polar orthorhombic (Pca21) Hf₀.₅Zr₀.₅O₂ with Gd on 12.5% of the cation sites and compensating vacancies on 3.12% of the O sites, (111) thin film under -2% biaxial strain, one quasirandom Hf₁₄Zr₁₄Gd₄O₆₂ supercell
functional: r2SCAN+rVV10
remark: not checked against measurements
unit-cell dimension a: 5.221 angstrom
b-axis length: 5.061 angstrom
c-axis length: 5.123 angstrom

Al₀.₆₇Sc₀.₃₃N with 6.25% cation-site Ge doping compensated by 2.08% cation-site vacancies in the layered-hexagonal (h-BN-type) phase, layers held planar, fully relaxed Al₂₈Sc₁₆Ge₃N₄₈ supercell, one special quasi-random structure
functional: LDA
remark: not checked against measurements
unit-cell dimension a: 3.415 angstrom
c-axis length: 4.243 angstrom

substoichiometric polar Pca2_1 HfO₂ with uncompensated oxygen vacancies occupying 1.56% of the O sublattice, film orientation: (111), biaxial strain: +2%, cell: Hf₃₂O₆₃
functional: GGA-PBEsol
remark: not checked against measurements
unit-cell dimension a: 5.272 angstrom
b-axis length: 5.059 angstrom
c-axis length: 5.066 angstrom

rock salt AlN with Cr on 4.17% of the cation sites, stress-free, one quasi-random Al46Cr2N48 cell
functional: r2SCAN+rVV10
remark: not checked against measurements
unit-cell dimension a: 4.040 angstrom

perovskite-phase SrHfO₃ with Ba occupying 6 of the Sr sites in 8 formula units, single SQS, zero stress, space group P2/m, pseudocubic axes a ≤ b ≤ c
functional: r2SCAN+rVV10
remark: not checked against measurements; its symmetry isn't settled
length of lattice vector a: 4.141 angstrom
cell length b: 4.141 angstrom
cell length c: 4.159 angstrom
V_f.u.: 71.30 Å3
average bond angle at the anions bridging octahedra: 172.7 degrees

layered hexagonal GaN doped with 8.33 cat% Gd, held flat, +3% biaxial strain relative to the wurtzite phase's (0001) plane, one Ga₄₄Gd₄N₄₈ SQS cell
functional: r2SCAN+rVV10
remark: not checked against measurements
unit-cell dimension a: 3.332 angstrom
c-axis length: 4.817 angstrom

wurtzite GaN alloyed with In at 16.7% of the cation sites, (0001) thin film under -1% biaxial strain, one quasirandom Ga₄₀In₈N₄₈ supercell
functional: GGA-PBEsol
remark: not checked against measurements
unit-cell dimension a: 3.208 angstrom
c-axis length: 5.300 angstrom

substoichiometric polar Pca2_1 ZrO₂ with uncompensated oxygen vacancies occupying 3.12% of the O sublattice, film orientation: (111), biaxial strain: -2%, cell: Zr₃₂O₆₂
functional: GGA-PBEsol
remark: not checked against measurements
unit-cell dimension a: 5.204 angstrom
b-axis length: 5.015 angstrom
c-axis length: 5.016 angstrom

BiPtSe (space group P213)
functional: r²SCAN
length of lattice vector a: 6.505 angstrom
experimental value: a = 6.42 Å

magnesium- and tantalum-codoped wurtzite AlN, with 25% and 12.5% of cation sites occupied, respectively, fully relaxed Al₃₀Mg₁₂Ta₆N₄₈ supercell, one special quasi-random structure
functional: LDA
remark: not checked against measurements
unit-cell dimension a: 3.201 angstrom
c-axis length: 5.003 angstrom

polar orthorhombic (Pca2_1) Hf₀.₅Zr₀.₅O₂, La on 3.12% of cation sites, Sc on 3.12% of cation sites, compensating O vacancies on 1.56% of O sites, fully relaxed Hf₁₅Zr₁₅LaScO₆₃ supercell, one special quasi-random structure
functional: HSE06
remark: not checked against measurements
unit-cell dimension a: 5.264 angstrom
b-axis length: 5.054 angstrom
c-axis length: 5.095 angstrom

rock-salt MgO with 2 Be for Mg in 16 formula units, one quasi-random cell, (111) film at +2% biaxial strain, space group P1, pseudocubic axes a ≤ b ≤ c
functional: r2SCAN+rVV10
remark: not checked against measurements
length of lattice vector a: 4.208 angstrom
cell length b: 4.209 angstrom
cell length c: 4.235 angstrom
V_f.u.: 18.74 Å3
largest deviation of α, β or γ from 90°: 1.6 degrees

rs-AlN with 16.7 cation% Zn and 8.33 cation% V, fully relaxed Al₃₆Zn₈V₄N₄₈ supercell, one special quasi-random structure
functional: LDA
remark: not checked against measurements
unit-cell dimension a: 4.069 angstrom

LuRu (space group Pm-3m)
functional: r²SCAN
length of lattice vector a: 3.3123 angstrom
experimental value: a = 3.329 Å (diffraction)

hcp Hf (space group P63/mmc)
functional: RPBE
length of lattice vector a: 3.234 angstrom
unit cell dimension c: 5.113 angstrom
experimental value: a = 3.206, c = 5.087 Å (hexagonal)

wurtzite AlN with Sc on 33.3% of the cation sites, (0001) film at -1% biaxial strain, one quasi-random Al32Sc16N48 cell
functional: r²SCAN
remark: not checked against measurements
unit-cell dimension a: 3.231 angstrom
c-axis length: 5.073 angstrom